According to DFT (PBE), NiPd [Pmmn] (nonmagnetic calculation) has a lattice constant a of 2.713 Å, a lattice constant b of 3.534 Å, a lattice constant c of 5.520 Å, a density of 10.36 g/cm³ and a mean distance to the nearest neighbour of 2.559 Å. According to DFT (LDA), VHfCu₂O₄ [P4/mmm] (at 16 GPa) has a calculated band gap of 0.00 eV. According to DFT (PBE), SnZrSr₂O₆ [I4/m] has a formation energy of -2.71 eV per atom. According to PET-OMAD-S (machine-learned potential), ordered Sn₀.₁Ge₀.₉ [Imm2] (remark: without LO-TO splitting) has a highest zone-center phonon of 276 cm⁻¹. At the DFT (LDA) level, MgSrOS [R3m] (at 4 GPa) shows a calculated band gap of 2.16 eV. According to DFT (LDA), Ru₃O₈ [Cmmm] has a calculated band gap of 0.00 eV. Measurements on H2PbFe2As2O10 (C2/m) find a volume of 11.50 Å³/atom (diffraction). According to DFT (PBE), H2PbFe2As2O10 [C2/m] has a volume of 12.0 Å³ per atom. At the DFT (r2SCAN) level, a two-dimensional structure of SnHfSe₂Te₂ (ε_biax = -3% in plane) shows a calculated band gap of 0.00 eV. At the PET-OMat-S (machine-learned potential) level, WS3 [P4/ncc] (at 6 GPa) (remark: doubtful) shows a volume of 20.5 Å³ per atom. According to PET-OMat-S (machine-learned potential), orthorhombic MgSiN2 [Pna21] (-1.2% biaxial strain in the (010) plane) has an energy relative to the unstrained cell of 2.589 meV/atom and a mean in-plane stress, positive in tension of -3.181 GPa. According to SCAN, IrRu₅MoW [Amm2] has a density of states within about 0.2 eV of the Fermi level of 0.807 states/eV per atom. Experimentally, Lu2O3 (cubic, Ia-3) has a band gap of 5.8 eV. According to DFT (r2SCAN), A-type lutetium oxide has a calculated band gap of 4.75 eV.